Simulation summary

[LAK] MgPt2Al (space group I4/mmm), neutral aluminum monovacancy (VAl), 32-atom cell: density of states within about 0.4 eV of the Fermi level = 0.206 states/eV per atom
[non-SCC DFTB (tight binding)] stishovite (SiO2) (space group P42/mnm): volume = 7.5 Å³/atom [expt.: volume = 7.79 Å³/atom (diffraction)]
[r2SCAN+rVV10] Pt2Te3 (space group C2/m): lattice constant a = 6.949 Å, lattice constant b = 4.013 Å, lattice constant c = 17.38 Å
[v2-sregTM] YbCuBi (space group P63mc), (10-10)-oriented surface, 4.0 Å film (remark: 4f levels left out): ionization potential = 3.84 eV
[PBEsol+DMFT] tau-MnAl, magnesium-for-manganese substitution (MgMn), 1 in 16: largest lasting moment of a d shell in the paramagnet = 2.767 μB, largest instantaneous moment of a d shell = 3.104 μB
[HSE06 hybrid DFT] MnFe6Ge (space group P-6m2): density of states within about 0.4 eV of the Fermi level = 0.390 states/eV per atom, spin polarisation near the Fermi level = -48.09 %, largest spin moment on one atom = 4.005 μB
[SOGGA] Y2ScCu3 (space group P4/mmm), (101) surface, 15.9 Å film (remark: doubtful: it includes the strain energy of another functional's geometry): surface energy = 1.65 J/m2
[r2SCAN meta-GGA] Pd4Ni (space group I4/m): volume = 14.3 Å³/atom
[MACE-MPA-0 (machine-learned potential)] Ti2Pt3 (space group Fmmm): volume = 16.0 Å³/atom
[GGA-PBEsol] Y5Ru4Ni (space group P4/mmm): volume = 18.8 Å³/atom
[AM05] ordered CuInS1.5Te0.5 (space group C2), lead-for-copper substitution (PbCu), 1 in 8: calculated widest gap near the Fermi level = 0.247 eV, calculated gap between filled and empty levels = 0.000 eV
[r2SCAN meta-GGA] spinel CdCr2S4 (space group Fd-3m), phosphorus-for-sulfur substitution (PS), 6.25% P: net spin moment of the cell = 23 μB, largest spin moment on one atom = 3.066 μB
[r2SCAN+D3(BJ)-ATM] CdAl4As4Se (space group R3m), sulfur-for-arsenic substitution (SAs) (site 1 of 4), 1 in 16: substitution energy = 0.32 eV
[BEEF-vdW] Co2Ni (space group I41/amd), (001)-oriented surface, 15.5 Å film: density of states within about 0.2 eV of the Fermi level = 1.066 states/eV per atom, largest spin moment on one atom = 1.866 μB
[r2SCAN-L] Nb2RhAl3 (space group P63/mmc): density of states within about 0.4 eV of the Fermi level = 0.608 states/eV per atom
[HSE06 hybrid DFT] InBP2 (space group R3m), (11-20)-oriented surface, 9.1 Å film (remark: doubtful: this k-mesh is coarse for a metal): ionization potential = 5.23 eV
[HSE06 hybrid DFT] FePdNi (space group I4mm), (100)-oriented surface, 3.9 Å film: work function = 4.19 eV
[HSE06 hybrid DFT] Cu4La3SbO4S2Se2 (space group I4mm): energy of mixing from Cu2Sb2O2SSe and Cu2La2O2SSe in the P4mm structure = -29.16 meV/atom
[DD-RSH-CAM] CsNaCuP (space group P21/m): calculated band gap = 1.73 eV
[HSE12] Ti5CrRh4 (space group P4/mmm), (110)-oriented surface, 4.2 Å film: calculated band gap = 0.00 eV
[GGA-PBEsol] CaPtAuAl2 (space group P4/nmm): volume = 19.2 Å³/atom
[HSE06 hybrid DFT] PdAu2In (space group I-4m2), (100)-oriented surface, 10.3 Å film (remark: doubtful): density of states within about 0.2 eV of the Fermi level = 0.374 states/eV per atom
[r2SCAN meta-GGA] C54 TiSi2 (space group Fddd), lithium-for-titanium substitution (LiTi), 8.33% Li: density of states within about 0.4 eV of the Fermi level = 0.363 states/eV per atom
[GW (G₀W₀@r2SCAN)] 3R-WS2, isolated sheet, 2 layers: calculated band gap = 2.19 eV [expt.: WS2 (R3m): optical gap = 2.02 eV (film, 1 layer, photoluminescence band centre)]
[AM05] LaCoIn5 (space group P4/mmm), neutral antisite lanthanum on the indium sublattice (LaIn) (12-fold site), 28-atom cell, from the pure elements (remark: doubtful: it includes the strain energy of another functional's geometry): formation energy = 0.97 eV
[r2SCAN meta-GGA] TaIrO4 (space group C2/m), neutral Ta vacancy, 48-atom cell, from the pure elements (remark: doubtful): formation energy = 10.16 eV
[HSE06 hybrid DFT] ordered Cd0.25Hg0.75Se0.5Te0.5 (space group R3m), (11-20)-oriented surface, 4.5 Å film: calculated smallest direct gap = 2.076 eV
[GGA-PBEsol] Sr4Ti2MoRuO12 (space group I4/mmm): transverse speed of sound in a polycrystal = 4.224 km/s, elastic Debye temperature = 612.6 K
[SOGGA] C38-type MnAlGe: density of states within about 0.4 eV of the Fermi level = 0.558 states/eV per atom, spin polarisation near the Fermi level = -37.09 %, largest spin moment on one atom = 1.813 μB [expt.: ordered moment = 1.4 μB (powder, for Mn, neutron diffraction)]
[PBEsol+SOC] FeNi4Al (space group C2/m): calculated band gap = 0.00 eV
[MACE-MPA-0 (machine-learned potential)] BeCd2HgTe4 (space group I-42m): shear modulus (Hill average) = 15.01 GPa, Young's modulus (Hill average) = 39.89 GPa, elastic constant C11 = 50.47 GPa, elastic constant C12 = 31.91 GPa, elastic constant C13 = 33.34 GPa, elastic constant C33 = 51.01 GPa
[r2SCAN+SOC] Pd5CuIn2 (space group Pbam), neutral indium monovacancy (VIn), 32-atom cell: density of states within about 0.4 eV of the Fermi level = 0.478 states/eV per atom